Calculated properties

Ag4AuCuSn6 (R-3)
functional: optB88-vdW
remark: doubtful: it includes the strain energy of another functional's geometry
E_form: -0.01 eV/atom

Nb2W2S5Se3 (Pm)
functional: PBE+D3(BJ)
E_form: -0.91 eV/atom

monoclinic niobium tungsten zirconium silicide (NbW2ZrSi4) (Pm)
functional: DFT-PBEsol
E_form: -0.42 eV/atom

monoclinic hafnium titanium oxide (HfTiO4) (Pc)
functional: LAK
remark: doubtful: it includes the strain energy of another functional's geometry
E_form: -3.66 eV/atom
expt.: HfTiO4 (orthorhombic alpha-PbO2 type, disordered, Pbcn): formation enthalpy -2034 kJ/mol (powder, 298 K, oxide-melt solution calorimetry with tabulated oxide enthalpies)